First-principles data

Compound & Symmetry & System & lab value & Method & Remark & Result \\
\hline
rhombohedral PdAu & R-3m & under biaxial strain of -3% in the (11-20) plane & - & r2SCAN & - & strain normal to the (11-20) plane 4.412 % \\
tetragonal FePd$_2$Zn & I4/mmm & +−+− spin arrangement & - & HSE06 & - & calculated band gap 0.00 eV \\
rhombohedral Mg$_5$ZnSSe$_5$ & R3 & - & - & PBEsol & - & density 3.412 g/cm³; mean distance to the nearest neighbour 2.467 Å; lattice constant a 7.186 Å; lattice constant c 20.04 Å; mean distance from the Zn site to its 4 nearest neighbours 2.452 Å \\
Ni5CdP & P4/mmm & - & - & r2SCAN & - & volume 12.1 Å³/atom \\
cubic MgCo$_2$O$_4$ & Fd-3m & - & - & PBEsol & - & shear modulus (Hill average) 70.49 GPa; Young's modulus (Hill average) 190.4 GPa; elastic constant C11 264.8 GPa; elastic constant C12 186.4 GPa; elastic constant C44 104.4 GPa; Poisson's ratio (Hill average) 0.351 \\
tetragonal FePt$_3$ & I4/mmm & under biaxial strain of +1.5% in the (001) plane & - & PBEsol+DMFT & - & largest lasting moment of a d shell in the paramagnet 2.770 μB; largest instantaneous moment of a d shell 2.943 μB \\
TiTaRe3 & Fmm2 & at 20 GPa & - & PBEsol+DMFT & - & largest lasting moment of a d shell in the paramagnet 0.069 μB; largest instantaneous moment of a d shell 1.596 μB; mass enhancement of the quasiparticles 1.022 \\
trigonal Li$_2$AgF$_3$ & P-3m1 & at a pressure of 4.5 GPa & - & AM05 & - & volume 9.7 Å³/atom \\
AlMn & P4/mmm & - & - & PBEsol & not the ground state & net moment 0.00 μB/atom \\
Ni3AuIn2 & P6/mmm & -1.6% biaxial strain in the (0001) plane & - & LDA & - & density of states within about 0.2 eV of the Fermi level 0.763 states/eV per atom; energy relative to the unstrained cell 8.155 meV/atom; mean in-plane stress, positive in tension -5.265 GPa \\
monoclinic FeNi$_2$Se$_4$ & C2/m & spin-parallel state & - & HSE06 & - & largest spin moment on one atom 2.788 μB \\
TiFeCoIn & F-43m & - & - & MACE-MPA-0 (machine-learned potential) & without LO-TO splitting & top optical phonon 222 cm-1 \\
Ni5Cu3 & R-3m & - & - & EAM (force field) & - & elastic constant C44 68.76 GPa; Poisson's ratio (Hill average) 0.288; longitudinal speed of sound in a polycrystal 5.446 km/s; transverse speed of sound in a polycrystal 2.970 km/s; elastic Debye temperature 440.6 K \\
Cd4MgHgBe2Te8 & Imm2 & +2.4% shear strain between [001] and [010] & - & PBE0 & - & calculated smallest direct gap 2.331 eV \\
monoclinic Bi$_2$PS$_2$ & C2/m & - & - & BLYP & doubtful: the gap is so narrow that the bands may be inverted & hole mass (harmonic mean over directions) 0.304 m_e \\
monoclinic MgCdZn$_4$Se$_6$ & Cm & cell parameters taken from MgCdZn$_4$S$_6$ & - & PBEsol & - & mean electron mass 0.13 m_e \\
triclinic C$_6$H$_8$N$_3$O$_5$Re & P-1 & at a pressure of 2 GPa & C6H8N3O5Re (P-1) at ambient pressure: volume 10.56 Å³/atom (292 K, diffraction) & rVV10 & - & volume 9.2 Å³/atom \\
cubic BaZrO$_3$ & Pm-3m & cell parameters taken from BaNpO$_3$ & unstrained BaZrO3 (Pm-3m): Young's modulus 240.5 GPa (polycrystal, 96% dense, 298 K); unstrained BaZrO3 (cubic perovskite, Pm-3m): shear modulus 103 GPa & r2SCAN & - & shear modulus (Hill average) 69.81 GPa; Young's modulus (Hill average) 164.2 GPa; elastic constant C11 166.0 GPa; elastic constant C12 43.87 GPa; elastic constant C44 76.33 GPa \\
rhombohedral LaYScAlO$_6$ & R3 & +1.6% (0001) biaxial strain, out-of-plane dimension fixed & - & MACE-MPA-0+D3(BJ) (machine-learned potential) & - & energy relative to the unstrained cell 8.368 meV/atom; mean in-plane stress, positive in tension 6.881 GPa \\
D03 Fe$_3$Al & - & uniaxial [111] strain of -3.6% & unstrained Fe3Al (ordered bcc, Fm-3m): ordered moment 2.14 μB (for Fe, Fe site with eight Fe neighbours) & PBEsol+SOC & - & density of states within about 0.2 eV of the Fermi level 0.929 states/eV per atom; largest spin moment on one atom 2.249 μB; largest orbital moment on one atom, in size 0.052 μB \\
PbSe & Pm-3m & - & - & SCAN & doubtful & density of states within about 0.2 eV of the Fermi level 0.391 states/eV per atom \\
Ga5Al2As4Bi3 & R3m & - & - & PET-OMAD-S (machine-learned potential) & - & shear modulus (Hill average) 24.79 GPa; Young's modulus (Hill average) 63.75 GPa; elastic constant C11 83.06 GPa; elastic constant C12 31.97 GPa; elastic constant C13 29.48 GPa; elastic constant C33 99.37 GPa \\
tetragonal Ba$_4$Rh$_2$AgAuN$_2$ & I4/mmm & - & - & optB88-vdW & - & calculated band gap 0.00 eV \\
tetragonal ordered PbSe$_{0.5}$S$_{0.5}$ & P4/mmm & - & - & PBEsol & - & volume 27.0 Å³/atom \\
NiSi2 & Fm-3m & -1.5% biaxial strain in the (001) plane & - & WC & doubtful & energy relative to the unstrained cell 2.439 meV/atom \\
Ag2GeS3 & Cmc21 & -3.6% uniaxial strain along [010] & - & PET-MAD-S 1.6 (machine-learned potential) & - & energy relative to the unstrained cell 3.409 meV/atom; uniaxial stress, positive in tension -1.319 GPa \\
MgCd3SeTe3 & P3m1 & - & - & PET-MAD-S 1.6 (machine-learned potential) & - & elastic constant C44 9.20 GPa; Poisson's ratio (Hill average) 0.368; longitudinal speed of sound in a polycrystal 3.230 km/s; transverse speed of sound in a polycrystal 1.476 km/s; elastic Debye temperature 154.0 K \\
Ba2CaMgCd2Bi2As2 & Cm & - & - & r2SCAN & - & energy of formation -0.88 eV/atom \\
triclinic Li$_2$SOH$_2$ & P1 & P1-ordered, unlike-pair fraction 58% & - & MACE-MPA-0 (machine-learned potential) & - & shear modulus (Hill average) 13.92 GPa; Young's modulus (Hill average) 36.00 GPa; highest zone-centre vibration of the computed cell 3640 cm⁻¹; energy relative to the Pmn21 order 4.895 meV/atom; Poisson's ratio (Hill average) 0.293; longitudinal speed of sound in a polycrystal 5.672 km/s \\
Rb3Nb2S11 & C2/c & - & - & PET-OMAD-S (machine-learned potential) & - & shear modulus (Hill average) 6.31 GPa; Young's modulus (Hill average) 16.09 GPa; Poisson's ratio (Hill average) 0.275; longitudinal speed of sound in a polycrystal 2.604 km/s; transverse speed of sound in a polycrystal 1.450 km/s; elastic Debye temperature 159.2 K \\
BiMn2F9 & P-3m1 & - & - & PET-OMat-S (machine-learned potential) & without LO-TO splitting & top optical phonon 507 cm-1 \\
La4PSe3 & I4/mmm & - & - & PET-MAD-S 1.6 (machine-learned potential) & - & energy of formation -2.19 eV/atom \\